First-principles data

Pb<sub>2</sub>AgLiF<sub>6</sub> [P2<sub>1</sub>/c, No. 14]
functional: r2SCAN meta-GGA
crystallographic density D<sub>x</sub>: 7.32 g/cm^3
energy above the lowest-energy combination of other phases: 35 meV atom⁻¹
cohesion energy: 3.90 eV per atom

NiP2O6 [C2]
functional: DFT (PBE)
crystallographic density D<sub>x</sub>: 1.43 g/cm^3
cohesion energy: 5.13 eV per atom

lanthanum gadolinium oxide (LaGdO<sub>3</sub>) [P2<sub>1</sub>/c, No. 14]
functional: r2SCAN meta-GGA
cell volume per atom: 15.3 A^3/atom

Li<sub>4</sub>SbS<sub>2</sub>I<sub>3</sub> [P2<sub>1</sub>, No. 4]
functional: HSE06 hybrid DFT
calculated minimum direct band gap: 2.89 eV

LiBPO<sub>4</sub>F [Cc, No. 9]
functional: r2SCAN meta-GGA
cell volume per atom: 11.0 A^3/atom

ordered Mg<sub>0.5</sub>Cd<sub>0.5</sub>BeTe<sub>2</sub> [I-4, No. 82]
functional: r2SCAN meta-GGA
crystallographic density D<sub>x</sub>: 4.94 g/cm^3
energy above the lowest-energy combination of other phases: 30 meV atom⁻¹
cohesion energy: 3.04 eV per atom

alpha-nitrate of potash [Pnma, No. 62]
functional: DFT (PBE)
crystallographic density D<sub>x</sub>: 1.98 g/cm^3
energy above the lowest-energy combination of other phases: 5 meV atom⁻¹
cohesion energy: 4.11 eV per atom
experiment: density 2.11 g/cm³ (saltpeter, 283.8 K), cohesive energy 1804.1 kJ/mol, or 3.7396 eV per atom (298 K)

Hf<sub>3</sub>Lu<sub>2</sub>Ca<sub>3</sub>O<sub>12</sub> [P1, No. 1]
functional: r2SCAN meta-GGA
magnetic moment per atom: 0.00 μB per atom

Cr<sub>2</sub>Cs<sub>2</sub>Cl<sub>5</sub>F [Cc, No. 9]
functional: r2SCAN+U+rVV10
energy above the lowest-energy combination of other phases: 20 meV atom⁻¹

CoLiK<sub>2</sub>Cl<sub>6</sub> [Fm-3m, No. 225]
functional: r2SCAN+rVV10
magnetic moment per atom: 0.00 μB per atom

Zr4FeNi [I422]
functional: DFT (PBE)
formation energy per atom: -0.23 eV per atom

CrSr<sub>3</sub>O<sub>5</sub> [P4/mmm, No. 123]
functional: r2SCAN+U
crystallographic density D<sub>x</sub>: 5.18 g/cm^3
energy above the lowest-energy combination of other phases: 8 meV atom⁻¹

AlMnBa<sub>2</sub>AsO<sub>3</sub> [P4/nmm, No. 129]
functional: r2SCAN meta-GGA
cell volume per atom: 17.1 A^3/atom

potassium antimony hexafluoride (KSbF<sub>6</sub>) [R-3m, No. 166]
functional: r2SCAN0
formation energy per atom: -2.83 eV per atom

Mg<sub>3</sub>Y [Pm-3m, No. 221]
functional: r2SCAN meta-GGA
magnetic moment per atom: 0.00 μB per atom

ordered PBr<sub>0.5</sub>Cl<sub>3.5</sub> [Cm, No. 8]
functional: r2SCAN+D4
cell volume per atom: 30.4 A^3/atom

VZrF<sub>6</sub> [Fm-3m, No. 225]
functional: constrained RPA (on PBEsol's bands without spin)
cRPA Hubbard U for the frontier d bands: 4.5 eV
cRPA Hund's coupling J for the frontier d bands: 0.44 eV
frontier d-band interaction-to-bandwidth ratio U/W (cRPA): 9.55
interionic electron-transfer cost normalised to the hopping-induced spread of the orbitals: 10.65

KRuO4 [I41/a]
functional: r2SCAN+rVV10
crystallographic density D<sub>x</sub>: 3.49 g/cm^3
energy above the lowest-energy combination of other phases: -6 meV atom⁻¹
cohesion energy: 4.41 eV per atom
experiment: density 3.32 g/cm³

KH<sub>2</sub>SCl [Pmma, No. 51]
functional: HSE06 hybrid DFT
calculated E<sub>g</sub>: 5.66 eV

MnCoF<sub>8</sub> [Imm2, No. 44]
functional: r2SCAN+U
crystallographic density D<sub>x</sub>: 3.96 g/cm^3
energy above the lowest-energy combination of other phases: 34 meV atom⁻¹

nickel(III) fluoride (NiF<sub>3</sub>) [I4<sub>1</sub>/a, No. 88]
functional: r2SCAN+U
energy of antiparallel relative to parallel spins with identical cell and atomic positions: 20.0 meV per magnetic atom
change in ferromagnetic stabilization energy per 1% increase in volume: -0.03 meV per magnetic atom
relative volume difference between parallel and antiparallel spin alignments (parallel minus antiparallel): -0.01 %
local moment size ratio m<sub>FM</sub>/m<sub>AFM</sub>: 1.02

InPaO4 [P2/c]
functional: r2SCAN meta-GGA
high-frequency dielectric constant ε<sub>∞</sub> (r2SCAN): 5.18

lithium platinate (Li<sub>2</sub>PtO<sub>3</sub>) [C2/m, No. 12]
functional: DD-r2SCANH with spin-orbit coupling
calculated E<sub>g</sub>: 4.25 eV
experiment: band gap 2.3 eV (UV-visible reflectance)

Ir<sub>3</sub>LaSi<sub>2</sub> [P6/mmm, No. 191]
functional: r2SCAN meta-GGA
magnetic moment per atom: 0.00 μB per atom